According to r²SCAN, Mg3Sb2 [I-42d] has a volume per atom of 29.5 Å^3/atom. Experimentally, Mg3Sb2 (P-3m1) has a volume of 26.18 Å³/atom (diffraction).
At the r²SCAN level, Sc3TaB6 [Amm2] shows a maximum zone-center phonon frequency without the nonanalytic correction of 785 cm-1, a wavenumber of the softest optical phonon of 158 cm-1 and an RMS phonon frequency of 473 cm-1.
At the r²SCAN level, NaSnCl3 [R3c] shows a largest e_33 over all crystal orientations of 0.66 C/m2, a maximum longitudinal piezoelectric coefficient d_33 of 50.7 pC/N, a highest longitudinal piezoelectric g constant of 559.5 mV m/N, a maximum shear-mode piezoelectric charge coefficient of 81.7 pC/N, a d_h of 66.5 pC/N and a maximum electromechanical coupling coefficient k_t² of 34.8 %.
At the r²SCAN level, monoclinic Hf1 N4 Ti5 [C2/m, #12] shows a shear elastic modulus of 126 GPa and an elastic modulus of 315 GPa.
At the HSE level, hexagonal Ca4 F15 H4 O8 Tm9 [P6_3mc, #186] (remark: 4f levels left out) shows a computed band gap E_g of 3.08 eV.
At the r²SCAN, for the best-conducting or the mean polarisation level, trigonal Al1 I2 La2 [P-3m1, #164] shows a photon energy at which the interband ε_2 reaches 1 for the best-conducting or the mean polarization of 0.44 eV.
According to r²SCAN, Ba2CdTaO6 [Fm-3m] has an rms Fermi velocity of 3.27 10⁵ m/s.
According to phonons alone in PBEsol, at 300 K, rock-salt HfN [Fm-3m] has an electron λ_mfp(300 K) of 6.1 nm.
At the r²SCAN level, the (103) face of tetragonal Mg1 S2 Zn1 [I-42d, #122] shows a surface formation energy of 0.74 J/m2.
According to r²SCANh, orthorhombic BaTaO2N (barium tantalum oxynitride) [Pmc2_1, #26] has a computed band gap E_g of 2.65 eV. Experiment gives BaTaO2N (cubic perovskite, Pm-3m) a band gap of 1.8 eV (powder, diffuse reflectance).
At the r²SCAN level, Sr2NbO4 [I4/mmm] shows a density ρ of 5.40 g/cc, a crystal binding energy relative to isolated atoms of 6.10 eV per atom and a N(E_F) of 0.23 per eV per atom.
At the r²SCAN+rVV10 level, tetragonal Ba1 Sn1 Te4 Tl2 [P-42_1c, #114] (temperature: 300) shows a maximum directional lattice thermal conductivity at room temperature from the Boltzmann transport equation with r2SCAN of 0.29 W/mK, an isotope-pure κ_ph at room temperature, averaged over directions (BTE, r2SCAN) of 0.27 W/mK, a four-phonon contribution to the total scattering rate of heat-carrying phonons at room temperature (BTE, r2SCAN) of 16.0 %, a r2SCAN BTE mean free path Λ_50 at 50% thermal conductivity accumulation at room temperature of 2.7 nm, a lattice thermal conductivity along the a axis at room temperature from the Boltzmann transport equation with r2SCAN of 0.29 W/mK and a component of the lattice thermal conductivity tensor along b at room temperature (DFT-r2SCAN, BTE) of 0.29 W/mK.
According to r²SCAN, the (013) face of Co2Si-type dinickel germanide (no spin) has a surface formation energy of 1.50 J/m2.
At the r²SCAN level, ScTi2Ru3 [Cmmm] shows a 300 K resistivity of 8-nm-wide square nanowires from r2SCAN, corrected for spin-orbit interaction where applicable of 16.3 μΩ-cm, a r2SCAN Drude scattering time τ of electrons at room temperature, including any SOC correction of 40.9 fs, a phonon-limited resistivity at 77 K from the Ziman formula (r2SCAN, including any spin-orbit correction) of 0.53 μΩ-cm, an ω_p (r2SCAN + SOC correction, if any) of 5.29 eV, a phonon-limited TCR at room temperature (r2SCAN, including any SOC correction) of 0.380 % per K and a ρ_max/ρ_min over directions (r2SCAN, SOC-corrected where applicable) of 1.32.
According to optB86b-vdW, tetragonal Ga1 Pt2 Zn1 [P4/mmm, #123] has a magnetic moment per atom of 0.00 Bohr magnetons per atom.
At the r²SCAN level, cubic Mo1 N4 Sc2 [Fd-3m, #227] shows an enthalpy of formation of -1.32 eV per atom.